{"compound": "CrMoPt₆", "space_group": "#187", "method": "PBEsol+SOC", "total magnetic moment per atom [Bohr magnetons per atom]": 0.36}
{"compound": "Ga₂MoTi₃", "space_group": "#123", "system": "(110) surface, 6.8 Å thick film", "method": "r2SCAN", "workfunction [eV]": 4.51}
{"compound": "HfS₂Te₂Zr", "system": "bismuth on the tellurium site (Bi_Te) (next to 2 Hf and 1 Zr) in a sheet, with 8.33% bismuth", "method": "r2SCAN", "workfunction [eV]": 5.15}
{"compound": "AgBiSe₃Sr", "space_group": "#11", "system": "tin on the bismuth site (Sn_Bi), site fraction 1/4", "method": "PET-OMat-S (machine-learned potential)", "ΔE_sub [eV]": 0.23}
{"compound": "wolframite-type MgMoO4", "space_group": "P2/c", "system": "Fe substituting for Mo, 1 in 4", "method": "MS0", "M_tot per cell [Bohr magnetons]": 2, "maximum local spin moment [Bohr magnetons]": 1.803}
{"compound": "Rb2CaZn2Se4", "space_group": "C2/m", "method": "BEEF-vdW", "calculated smallest direct gap [eV]": 1.873}
{"compound": "Ag₂Si₂Y", "space_group": "#139", "system": "neutral silicon-on-silver antisite defect (Si_Ag), 25-atom supercell, elemental reference states", "method": "MS-PBEl", "remark": "doubtful: it includes the strain energy of another functional's geometry", "formation energy [eV]": 1.56}
{"compound": "Pt4Te3Se5", "space_group": "Pm", "method": "PBEsol", "density ρ [g cm⁻³]": 10.00, "⟨dNN⟩ [Å]": 2.565, "unit-cell edge length a [Å]": 5.001, "lattice constant b [Å]": 3.890, "cell parameter along the c axis [Å]": 13.29, "β angle of the conventional unit cell [°]": 91.08}
{"compound": "LiAgMn2Zr2S8", "space_group": "Imm2", "method": "B1WC", "remark": "not the ground state", "maximum local spin moment [Bohr magnetons]": 3.976}
{"compound": "Cs₂NaO₄V", "space_group": "#11", "system": "(010) surface, 15.3 Å thick film", "method": "r2SCAN", "E_surf [J/m²]": 0.38}
{"compound": "CdS", "space_group": "#160", "system": "neutral missing sulfur atom (v_S) (site 3 of 4), supercell size: 32 atoms, chemical potential limit: Cd-rich", "method": "optB86b-vdW", "remark": "doubtful: it includes the strain energy of another functional's geometry", "formation energy [eV]": 1.37}
{"compound": "AsSe₅Zr₄", "space_group": "#12", "method": "TM", "mean density of states in a window of roughly ±0.4 eV centred on EF [states/eV per atom]": 0.393}
{"compound": "MoW", "space_group": "#146", "system": "neutral missing molybdenum atom (v_Mo) (12-fold site), supercell size: 32 atoms, chemical potential limit: Mo-rich", "method": "PET-MAD-S 1.6 (machine-learned potential)", "formation energy [eV]": 3.02}
{"compound": "La3Ti2N6", "system": "(101) film, about 8 Å thick (on the ordered crystal's own axes), with V for the outermost Ti", "method": "PBEsol", "IP [eV]": 4.18}
{"compound": "Co₃Fe", "space_group": "#164", "system": "(101̄0) surface, 4.2 Å thick film", "method": "PBEsol", "mean density of states in a window of roughly ±0.2 eV centred on EF [states/eV per atom]": 1.183, "spin polarization P close to the Fermi level [%]": -65.52, "maximum local spin moment [Bohr magnetons]": 2.779}
{"compound": "monoclinic As₂Se₃", "space_group": "#14", "system": "gallium on the arsenic site (Ga_As) (site 1 of 2), site fraction 1/16", "method": "r2SCAN+rVV10", "ΔE_sub [eV]": -0.39}
{"compound": "Sc2ZrCo3", "space_group": "P4/mmm", "system": "(101) surface, 11.8 Å film", "method": "r2SCAN+rVV10", "calculated band-gap energy [eV]": 0.00}
{"compound": "pyrite-type N₂Sn", "system": "neutral missing nitrogen atom (v_N), supercell size: 24 atoms, chemical potential limit: Sn-rich", "method": "HSE06", "remark": "doubtful: it includes the strain energy of another functional's geometry", "formation energy [eV]": 2.03}
{"compound": "MgSeTe₃Zn₃", "space_group": "#8", "system": "neutral magnesium-on-zinc antisite defect (Mg_Zn) (next to 1 Se and 3 Te), 32-atom supercell, elemental reference states", "method": "LDA", "remark": "doubtful: it includes the strain energy of another functional's geometry", "formation energy [eV]": -0.89}
{"compound": "PtSiY₂", "system": "thin (001)-oriented layer, slab thickness of about 7 Å, indexed in the ordered cell, Y atoms nearest the surface replaced with Lu", "method": "HSE06", "mean density of states in a window of roughly ±0.2 eV centred on EF [states/eV per atom]": 0.240}
{"compound": "Au₂GaSn₂", "space_group": "#36", "method": "HSE06", "mean density of states in a window of roughly ±0.4 eV centred on EF [states/eV per atom]": 0.233}
{"compound": "HfSiO4", "space_group": "I41/amd", "system": "Pb substituting for Hf, 1 in 6", "method": "r2SCAN", "unit-cell edge length a [Å]": 6.581, "cell parameter along the c axis [Å]": 6.001, "⟨d⟩ from the doped site to its 8 NNs [Å]": 2.251, "change in average atomic volume [%]": 1.384}
{"compound": "FeGe₂", "space_group": "#140", "expt.": "ordered moment 1.2 μB (tetragonal Al2Cu type, for Fe)", "method": "r2SCAN", "mean density of states in a window of roughly ±0.4 eV centred on EF [states/eV per atom]": 0.400, "spin polarization P close to the Fermi level [%]": -5.73, "maximum local spin moment [Bohr magnetons]": 2.006}
{"compound": "AgCu₈Pt₃", "system": "thin (001)-oriented layer, around 13 Å thick, {111} surface in the parent cubic setting, substitutional Ni on the outermost Cu sites", "method": "HISS", "spin polarization P close to the Fermi level [%]": 2.15}